Calculated properties

LaTiSc2O6 [P-3m1] by PBEsol => formation energy per atom -3.23 eV/atom
MnCoF4 [Cmm2], -0.8% uniaxial strain along [010] by PBE => highest spin moment of any atom 4.542 μ_B, ΔE vs. the undeformed cell 0.497 meV/atom, uniaxial stress (+ tensile, − compressive) -1.075 GPa
AsSbSTe2 [R3m], pressure: 3 GPa by PBE+D3(BJ) => (V − V0)/V0 -5.711 %
GaN [P63/mmc], at 10 GPa by PBEsol => calculated bandgap energy 1.90 eV; vs measured: GaN (hexagonal, P63mc) at ambient pressure: band gap = 3.36 eV (300 K)
Ag2Se [Pn-3m] by r2SCAN => volume 30.0 Å3/atom; vs measured: Ag2Se (P212121): volume = 19.80 Å³/atom (diffraction)
Mg2SnPBr3 [P4/mmm] by PBEsol => density of states within about 0.2 eV of the Fermi energy 0.144 states/eV per atom
Li12TeMoN8 [P-4m2] by HSE06@PBE => calculated Eg^dir 3.930 eV
ordered W0.5Mo0.5S1.5Te0.5 [P3m1], (0001) plane strained biaxially by +3% by PBE0@PBE (remark: doubtful: the step to a band edge, which was taken from another method's bands, may not hold here) => calculated bandgap energy 1.14 eV